[r²SCAN0] GeSc2Se2Te2 [C2], C2 order: calculated band gap Eg = 1.67 eV
[DFT-PBE] θ-TaN: average volume per atom = 10.9 A^3/atom [expt.: volume = 10.78 Å³/atom (diffraction)]
[DFT-PBEsol] Pb2SSe [R-3m], 3 GPa: calculated band gap Eg = 0.00 eV [expt.: PbS0.5Se0.5 (alloy, Fm-3m) at ambient pressure: band gap = 0.33 eV (300 K)]
[DFT-PBEsol] Cu2ScGaO4 [P-3m1]: me* = 0.47 m0
[DFT-PBEsol] cubic BaSnO3 [Pm-3m]: average volume per atom = 14.0 A^3/atom [expt.: volume = 13.87 Å³/atom (diffraction)]
[AM05] HfTi5N6 [C2/m], -1.6% [100] uniaxial strain: DOS within ~0.4 eV of EF = 0.387 states/eV per atom
[DFT-PBE] Cd2ZrSiO6 [Fm-3m] (remark: doubtful: the gap is so narrow that the bands may be crossed or inverted): calculated band gap Eg = 0.10 eV
[DFT (LDA)] HfZrN2 [P-6m2], biaxially strained by -1.6% in the (0001) plane: lattice parameter a = 3.072 Å, c-axis length = 5.427 Å, crystallographic density Dx = 11.15 g/cm^3, mean nearest-neighbour (NN) spacing = 2.227 Å, shortest Zr–neighbor distance in the first coordination shell = 2.246 Å, maximum first-shell Zr–neighbour separation r_max = 2.246 Å
[DFT-PBEsol] SrTaP2Cl [Ima2], biaxially strained by +1.2% in the (001) plane: strain energy = 2.430 meV/atom, average in-plane stress (tensile positive) = 1.463 GPa
[SevenNet-l3i5 (machine-learned potential)] SnPb3S4 [Pm] (remark: doubtful: it includes the strain energy of another functional's geometry): formation energy per atom = -0.51 eV/atom
[rev-vdW-DF2] Si3C2Ge [P3m1], 4.5 GPa: lattice parameter a = 3.000 Å, c-axis length = 20.39 Å, crystallographic density Dx = 3.781 g/cm^3, mean nearest-neighbour (NN) spacing = 1.962 Å, shortest Ge–neighbor distance in the first coordination shell = 2.468 Å, maximum first-shell Ge–neighbour separation r_max = 2.508 Å
[DFT-r2SCAN] VHf2S2Se4 [C2/m] (remark: doubtful: a missing or small moment may come from starting with too little spin, or none): DOS within ~0.2 eV of EF = 0.531 states/eV per atom
[DFT-PBE] orthorhombic FeSe2 (remark: doubtful: it includes the strain energy of another functional's geometry): formation energy per atom = -0.32 eV/atom [expt.: formation enthalpy = -108.7 kJ/mol (powder, 298.15 K, assessed thermochemical data)]
[PET-OMat-S (machine-learned potential)] PdAg3Au2Sn2 [Pm]: average volume per atom = 18.9 A^3/atom
[PBE+U] Li6Mn5O12 [C2]: formation energy per atom = -2.11 eV/atom
[vdW-DF2] rock-salt LaSb [Fm-3m], +2% biaxial strain in the (001) plane (remark: doubtful): DOS within ~0.2 eV of EF = 0.085 states/eV per atom
[DFT-PBEsol] fcc Al: incompressibility = 80 GPa [expt.: bulk modulus = 70 GPa]
[DFT-PBEsol] MgZnO2 [P3m1], biaxially strained by -2% in the (10-10) plane: mh* (harmonic average over directions) = 1.183 m0, strain energy = 8.385 meV/atom, average in-plane stress (tensile positive) = -7.282 GPa
[PW91] K2Cd3Ga3 [R3m]: average volume per atom = 25.8 A^3/atom
[PBE+rVV10L] AgCuO2 [C2/m], biaxially strained by -3% in the (001) plane: DOS within ~0.2 eV of EF = 0.337 states/eV per atom, average vF = 2.094 10⁵ m/s, strain energy = 10.05 meV/atom, average in-plane stress (tensile positive) = -4.129 GPa
[DFT-PBE] RbLuAsI [R3m], 4 GPa: calculated band gap Eg = 1.82 eV
[DFT-PBEsol] Cd2STe [P3m1], biaxially strained by -0.75% in the (0001) plane: lowest zone-center optical phonon frequency (negative if imaginary) = 29.03 1/cm
[DFT-PBEsol] Al2AsP [P3m1], biaxially strained by +3% in the (10-10) plane: strain energy = 18.41 meV/atom, average in-plane stress (tensile positive) = 4.409 GPa
[DFT-PBE] B4NP3 [Pmm2]: formation energy per atom = -0.32 eV/atom
[DFT-r2SCAN] Ge9Si7 [Cm]: average volume per atom = 21.5 A^3/atom
[DFT-r2SCAN] YScO3 [R-3c]: average volume per atom = 12.4 A^3/atom
[DFT-PBEsol] Al4P2AsSb [Pmm2], 8 GPa: maximum first-shell Sb–neighbour separation r_max = 2.540 Å, volume strain εV = -8.653 %
[DFT-PBEsol] TiTaSi [Pnma], on the lattice of HfTaSi: DOS within ~0.4 eV of EF = 0.631 states/eV per atom
[PET-OMAD-S (machine-learned potential)] SnSi7 [P-43m], biaxially strained by +0.5% in the (001) plane: average volume per atom = 21.7 A^3/atom
[MACE-MPA-0+D3(BJ) (machine-learned potential)] YLaAl2O6 [P-3m1]: average volume per atom = 12.6 A^3/atom
[rVV10] SbTe [P-3m1]: isotropic shear modulus μ (Hill approximation) = 22.22 GPa, aggregate Young's modulus Y (VRH) = 55.49 GPa, C11 = 74.26 GPa, C12 = 20.06 GPa, C13 = 25.83 GPa, C33 = 45.89 GPa
[DFT (LDA)] NbMoReWS8 [Pmm2], biaxially strained by -1% in the (010) plane: DOS within ~0.4 eV of EF = 0.369 states/eV per atom, strain energy = 2.586 meV/atom, average in-plane stress (tensile positive) = -2.533 GPa